cubic Pt (Fm-3m) by CHGNet 0.3.0 (machine-learned potential) => volume 15.7 Å³/atom; vs experimental value: volume = 15.09 Å³/atom (diffraction)